Calculated properties

| compound | symmetry | case | theory | volume per atom [Å3/atom] | expt. |
|---|---|---|---|---|---|
| C12 Sn9 Ta7 Ti11 | Cm | - | DFT-r2SCAN | 14 | - |
| Au1 Bi7 Cu8 P16 Se48 | C2 | - | HSE06+D3 | 24 | - |
| Hf9 N12 Sc1 | P2/m | - | DFT-r2SCAN | 13 | - |
| In1 Li3 Sb2 | I-42d | - | r²SCAN+rVV10 | 24 | - |
| Ca1 Ni1 Si1 | P4/nmm | - | DFT-r2SCAN | 18 | - |
| stishovite (SiO2) | P42/mnm | - | r²SCAN+rVV10 | 8 | volume 7.77 Å³/atom (300 K, diffraction) |
| Ba3 Ge2 N4 | C2/m | - | DFT-r2SCAN | 20 | - |
| Ce2 Ge4 O16 Pb1 Th1 | C222 | - | DFT-r2SCAN | 14 | - |
| Ba1 O6 V2 | C222 | - | DFT-r2SCAN | 16 | - |
| Al4 Co1 Ir3 Y4 | Pm | - | DFT-r2SCAN | 19 | - |
| Ga1 P2 Te4 Zr4 | Pmma | - | DFT-r2SCAN | 26 | - |
| Ba3 Ge1 O5 | I4/mcm | - | DFT-r2SCAN | 17 | - |
| RhCdIn | Fddd | - | DFT-r2SCAN | 20 | - |
| Cs1 S3 Sc1 Zn1 | Cmcm | - | r²SCAN+rVV10 | 25 | - |
| Mg1 Nb3 O6 | P6322 | - | DFT-r2SCAN | 12 | - |
| NaGeN | P63mc | - | r²SCAN+rVV10 | 14 | - |
| Ca4 Pd1 Se3 | R-3m | - | r²SCAN+rVV10 | 26 | - |
| Sc4Rh3 | Cmmm | no spin | DFT-r2SCAN | 19 | - |
| D019 MoRh3 | - | - | DFT-r2SCAN | 14 | volume 14.02 Å³/atom (diffraction) |
| F1 O4 V1 Zn2 | Pmn21 | - | r²SCAN+rVV10 | 17 | - |
| Ba2IrO3 | Immm | - | DFT-r2SCAN | 17 | - |
| Ge1 Ni1 S1 | Pca21 | - | DFT-r2SCAN | 15 | - |
| Ag4 Al2 Cu1 F12 | P-1 | - | r²SCAN+rVV10 | 12 | - |
| Mg3 Ni1 O4 | Pmmn | - | r²SCAN+U | 10 | - |
| Ba1 Ga1 Mg1 | P4/nmm | - | DFT-r2SCAN | 31 | - |
| Bi2 Hf3 Rh2 | I4/mmm | - | DFT-r2SCAN | 23 | - |
| Ca16 Sb2 Si3 Te7 | P1 | - | DFT-r2SCAN | 30 | - |
| F12 Ga1 Rb3 Zn4 | I4mm | - | r²SCAN+rVV10 | 14 | - |
| Ge1 Na3 Se2 Te1 | P21/c | - | r²SCAN+rVV10 | 27 | - |
| Cd3 Cl1 H1 S3 | Pm | - | r²SCAN+rVV10 | 23 | - |
| Mn2 Ni11 O13 | P-1 | - | r²SCAN+U | 9 | - |
| Ge2 N3 Ti4 | P63/mmc | - | DFT-r2SCAN | 12 | - |